Calculated properties

According to PET-MAD-S 1.6 (machine-learned potential), the copper zinc aluminum sulfide CuZn2AlS4 in I-42m, tetragonal (remark: without LO-TO splitting) has a highest-frequency Γ mode without LO–TO splitting of 422 1/cm.
At the MACE-MPA-0 (machine-learned potential) level, ordered AgCl0.8Br0.2 in C2/m, monoclinic (remark: without LO-TO splitting) shows a highest-frequency Γ mode without LO–TO splitting of 178 1/cm.
At the Stillinger-Weber (force field) level, a sheet of molybdenum sulfide MoS2 (remark: without LO-TO splitting) shows a highest-frequency Γ mode without LO–TO splitting of 506 1/cm.
At the GGA-PBEsol level, K2TaSbO6 in Fm-3m, cubic (remark: without LO-TO splitting) shows a highest-frequency Γ mode without LO–TO splitting of 876 1/cm.
According to rVV10, graphite (C) in P63/mmc, hexagonal (+3% (0001) biaxial strain, out-of-plane dimension fixed) (remark: without LO-TO splitting) has a highest-frequency Γ mode without LO–TO splitting of 1331 1/cm. As measured, unstrained C (graphite, P63/mmc) has a highest zone-centre phonon of 1587 cm⁻¹ (single crystal, E1u mode, infrared-active).
According to DFT-LDA, SnGe3Se2Te2 in Pm, monoclinic (remark: without LO-TO splitting) has a highest-frequency Γ mode without LO–TO splitting of 193 1/cm.
According to GGA-PBEsol, the cadmium manganese sulfide CdMnS2 in P3m1, trigonal (remark: not the ground state; without LO-TO splitting) has a highest-frequency Γ mode without LO–TO splitting of 303 1/cm.
According to PET-OMat-S (machine-learned potential), ordered Mg0.75Zn0.25O in C2/m, monoclinic (remark: without LO-TO splitting) has a highest-frequency Γ mode without LO–TO splitting of 540 1/cm.
According to PET-OMat-S (machine-learned potential), ScAlN2 in R-3m (remark: without LO-TO splitting) has a highest-frequency Γ mode without LO–TO splitting of 666 1/cm.
According to PET-OMAD-S (machine-learned potential), the zirconium tin oxide ZrSnO4 in P-4m2, tetragonal (remark: without LO-TO splitting) has a highest-frequency Γ mode without LO–TO splitting of 660 1/cm.
At the rev-vdW-DF2 level, hcp Ru in P63/mmc, hexagonal (+2.25% biaxial strain parallel to (0001)) (remark: without LO-TO splitting) shows a highest-frequency Γ mode without LO–TO splitting of 264 1/cm.
According to GGA-PBEsol, PbSi5N8 in R-3m, rhombohedral (+4.5% biaxial strain parallel to (0001)) (remark: without LO-TO splitting) has a highest-frequency Γ mode without LO–TO splitting of 778 1/cm.
At the GGA-PBEsol level, alpha-BiB3O6 in C2, monoclinic (remark: without LO-TO splitting) shows a highest-frequency Γ mode without LO–TO splitting of 1457 1/cm. When it is measured, the highest zone-centre phonon is 1484 cm⁻¹ (single crystal, 300 K, polarized infrared reflectivity).
According to PET-MAD-S 1.6 (machine-learned potential), ordered InAs0.5Sb0.5 in P-4m2, tetragonal (remark: without LO-TO splitting) has a highest-frequency Γ mode without LO–TO splitting of 205 1/cm.
According to GGA-PBEsol, ZrO2 in P42/nmc (remark: without LO-TO splitting) has a highest-frequency Γ mode without LO–TO splitting of 641 1/cm. In the lab, it shows a highest zone-centre phonon of 648 cm⁻¹ (tetragonal, powder, Raman spectroscopy).
According to DFT-LDA, a sheet of MoSTe (+1.5% equibiaxial in-plane strain) (remark: without LO-TO splitting) has a highest-frequency Γ mode without LO–TO splitting of 412 1/cm.